DFT results

Si: silicon with 1 C and 3 O added, and 1 Si removed, structure f692e9 / DFT-r2SCAN / ΔE vs. initial structure: -0.64 eV
Li$_2$HfZrSb$_2$ (P-4m2, No. 115) / r²SCAN+rVV10 / net magnetization: 0.00 μB per atom
Ti$_2$InB$_2$ (P-6m2, No. 187), face: (0 0 1) / PBE, with faces that PET-OMat relaxed and DFT didn't / E$_f$ of a 5 nm particle (ML-relaxed slabs, no DFT relaxation): -0.555 eV per atom
YMgGeI(01-13) slab (P3m1, No. 156) / DFT-r2SCAN / surface energy γ: 0.39 J/m^2
Sr$_2$Ca$_9$O$_{11}$ (P-1, No. 2) / DFT-r2SCAN / ΔH$_f$: -3.15 eV per atom
VV⁰ in 3C-SiC at (+2, +2, −0.5)% strain / our DFT code (PBE) / ZPL energy: 1.235 eV / Huang-Rhys (HR) factor S: 0.837 / Stark dipole moment along z: -3.19 D
K$_6$CuAsO$_2$ (C2/m, No. 12) / DFT-HSE06 / computed smallest direct gap: 1.53 eV
TlPbI3 (Cmcm), (011) surface / r²SCAN+rVV10 / surface energy γ: 0.22 J/m^2
KLaGeSe$_4$ (P2$_1$, No. 4) / DFT-HSE06 / computed E$_g$: 2.52 eV
Gd$_3$Pt (Pnma, No. 62) / DFT-r2SCAN / calculated density: 9.58 g/cm3 / energy relative to competing phases: 19 meV atom⁻¹ / energy of cohesion: 5.13 eV per atom / DOS at E$_F$: 0.86 per eV per atom
Al–V$_O$ pair (threefold O site) in HfO$_2$ at Δμ(O) = −3 eV / VASP (PBEsol, Makov-Payne) / relaxation energy (1st e⁻): 1.03 eV / U parameter of the defect centre: 0.276 eV / binding energy E$_{bind}$: 1.27 eV
LaZrRe$_4$ (P-3m1, No. 164) / DFT-PBE / volume per atom: 18.8 Å³/atom
L12 TiIr3 (Pm-3m) / DFT-r2SCAN / calculated density: 18.16 g/cm3 / energy of cohesion: 7.30 eV per atom / DOS at E$_F$: 0.67 per eV per atom
Mg(OH)Br (Pnma) / r²SCAN+rVV10 / calculated density: 3.42 g/cm3 / energy relative to competing phases: -14 meV atom⁻¹ / energy of cohesion: 3.99 eV per atom
4H-SiC, doped with 10^17.2 cm⁻³ Al, grown at 1200 °C with anion share 1 / VASP (PBEsol with hybrid band edges) (remark: an upper limit) / compensating charge density (log10 of the value in cm⁻³): 12
CsDy(SO$_4$)$_2$ (P-3m1, No. 164) / DFT-r2SCAN (remark: 4f moments left out) / net magnetization: 0.00 μB per atom
CsLiH2 (Pmna) / DFT-r2SCAN / volume per atom: 31.5 Å³/atom
ZnInIO6 (P321), (10-10) surface / r²SCAN+rVV10 / electron affinity E$_{ea}$ calculated with a semilocal XC functional: 6.72 eV / semilocal ionisation potential IP = E$_{vac}$ − E$_V$: 8.48 eV
indium(III) phosphate (I4$_1$/amd, No. 141) / DFT-PBEsol / net magnetization: 0.00 μB per atom
Pt$_3$Rh/Pt(111) (ε = −2%) / RPBE / d-band centre position E$_d$: -2.18 eV / energy change of the most favourable swap with the second atomic layer: -0.43 eV / deviation of OH above the scaling line: 0.17 eV
Cu$_2$HgSnS$_4$ (I-42m, No. 121) / PET-MAD corrected by r²SCAN, by classical dynamics (remark: an upper limit) / log Cu tracer diffusivity (or upper bound) in the defect-free crystal at 600 K: -8.31 log₁₀ of cm²/s
γ′-trinickel aluminide / DFT-PBEsol / highest magnetic moment on any atom: 0.26 Bohr magnetons / net magnetization: 0.19 T / absolute spin polarisation at the Fermi level: 53 % / ferromagnetic stabilization energy relative to the lowest competing magnetic order: 5 meV per magnetic atom; vs lab value: ordered moment = 0.075 μB (cubic Cu3Au type (L1_2), for Ni, magnetisation), saturation moment per atom = 0.0563 μB (magnetization measurement)
HfSiSe (P4/nmm) / DFT-PBE / calculated density: 8.55 g/cm3 / energy relative to competing phases: -38 meV atom⁻¹ / energy of cohesion: 5.52 eV per atom / DOS at E$_F$: 0.09 per eV per atom; vs lab value: density = 8.65 g/cm³ (tetragonal, X-ray density)
La$_2$IrSi (I4/mmm, No. 139), nonmagnetic calculation / r²SCAN+rVV10 / computed E$_g$: 0.00 eV
CdCrO4 (Cmcm) / DFT-r2SCAN / ΔH$_f$: -1.71 eV per atom
CuAlI$_4$ (I-4, No. 82) / DFT-r2SCAN / volume per atom: 37.9 Å³/atom
Rb$_2$SnI$_2$Cl$_2$ (I4/mmm, No. 139) / r²SCAN+rVV10 / net magnetization: 0.00 μB per atom
stishovite (silicon dioxide) / DFT-r2SCAN / volume per atom: 7.8 Å³/atom; vs lab value: volume = 7.75 Å³/atom (diffraction)
InSnF$_7$ (P2$_1$, No. 4) / r²SCAN+rVV10 / calculated density: 5.16 g/cm3 / energy relative to competing phases: 9 meV atom⁻¹ / energy of cohesion: 4.14 eV per atom
LaCoSn$_2$ (Cmcm, No. 63) / r²SCAN+rVV10 / volume per atom: 23.1 Å³/atom
2H-tungsten disulphide / r²SCAN+rVV10 / calculated density: 7.58 g/cm3 / energy relative to competing phases: -916 meV atom⁻¹ / energy of cohesion: 5.77 eV per atom; vs lab value: density = 7.5 g/cm³ (hexagonal, 298 K), cohesive energy = 5.71 eV per atom (heats of formation)
Zr3Ti2Si3 (P63/mcm), interstitial He / DFT-r2SCAN / E$_b$ of one added He atom: -2.37 eV / partial atomic volume of a single added He atom: 5.1 Å³ / change in total magnetic moment of the cell on adding one He atom: 0.00 Bohr magnetons